When Bi2GeO5 (Cmc2_1) (+1.5% equibiaxial strain in (100), other strain components zero) is calculated with r2SCAN+D3(BJ)+SOC, the calculated smallest direct gap is 2.817 eV. Experimentally, Bi2GeO5 (orthorhombic, Cmc21) has an optical gap of 3.35 eV (powder, nanostructure, from absorption edge near 370 nm, nanosheet microflowers, UV-vis diffuse reflectance).
When AlB4N5 (I-4m2) (+1% uniaxial strain along [110]) is calculated with GW (G0W0 from r2SCAN), the calculated smallest direct gap is 5.280 eV.
When Cs2PdH6 (Fm-3m) (pressurized to 3 GPa) is calculated with DFT-PBEsol, the calculated smallest direct gap is 3.045 eV.
We ran hybrid DFT (HSE06) on BiGaF6 (R-3) and found that its calculated smallest direct gap is 6.660 eV.
We ran WC on MgSiAsP (I2_12_12_1) and found that its calculated smallest direct gap is 1.156 eV.
We ran HSEsol on ordered Ge0.25Sn0.75O2 (C2/m) and found that its calculated smallest direct gap is 2.704 eV.
When TiGeO4 (I-4m2) (-2.4% biaxial strain parallel to (001)) is calculated with HSEsol, the calculated smallest direct gap is 4.303 eV.
When CuAuZnSiSe4 (I-4) is calculated with BEEF-vdW, the calculated smallest direct gap is 0.242 eV.
We ran hybrid DFT (HSE06) on RbYTe2 (R3m) (lattice parameters set to CsYTe2 values) and found that its calculated smallest direct gap is 2.522 eV.
We ran GW (G0W0 from PBE) on SrNbNO2 (P4mm) (strained +1.5% in shear between [100] and [001]) and found that its calculated smallest direct gap is 3.261 eV. When unstrained SrNbNO2 (alloy, I4/mcm) is measured, the band gap is 1.9 eV (optical absorption edge).
We ran TASK on wurtzite AlP (P6_3mc) and found that its calculated smallest direct gap is 3.809 eV. In the lab, AlP (zincblende, F-43m) shows a smallest direct gap of 3.62 eV (300 K, excitonic gap, photoluminescence).
We ran hybrid DFT (HSE06) on PbGe4S2Se3 (R3m) and found that its calculated smallest direct gap is 0.846 eV.
We ran DFT-PBEsol on Pt3MgO6 (Cmmm) and found that its calculated smallest direct gap is 0.399 eV.
When MgCdSeS (Pmm2) (-0.75% biaxial strain parallel to (001)) is calculated with hybrid DFT (HSE06), the calculated smallest direct gap is 1.992 eV, the energy relative to the unstrained cell is 1.020 meV/atom and the mean in-plane stress, positive in tension is -1.076 GPa.
We ran hybrid DFT (HSE06) on Pb3O4 (Pbam) (+4.5% strain along [010], no Poisson relaxation) and found that its calculated smallest direct gap is 2.523 eV.
When NiWF6 (R-3) is calculated with r2SCAN+rVV10, the calculated smallest direct gap is 0.668 eV.
We ran hybrid DFT (HSE06) on RbAuC2 (P4/mmm) (-3% strain applied along the [001] axis) and found that its calculated smallest direct gap is 2.811 eV.
When LuFCl2 (C2/c) (pressurized to 16 GPa) is calculated with DFT-PBEsol, the calculated smallest direct gap is 4.599 eV.
When K2AgSbO4 (I-4) (+2% biaxial strain parallel to (001)) is calculated with DD-r2SCANH, the calculated smallest direct gap is 3.927 eV.
When Ca2MgS3 (P-3m1) is calculated with evGW0@r2SCAN, the calculated smallest direct gap is 5.590 eV.
When LuHOSe (P2_1/m) is calculated with hybrid DFT (HSE06), the calculated smallest direct gap is 3.771 eV.
When In2GaAlAs4 (R3m) (on the lattice of In2GaAlP4) is calculated with vdW-DF3-opt2, the calculated smallest direct gap is 0.366 eV.
We ran GFN1-xTB (tight binding) on ZrSe3 (P2_1/m) (remark: doubtful: the gap is so narrow that the bands may be crossed or inverted) and found that its calculated smallest direct gap is 0.452 eV.
We ran hybrid DFT (HSE06) on Sr2Sc2O2S3 (C2/m) and found that its calculated smallest direct gap is 3.323 eV.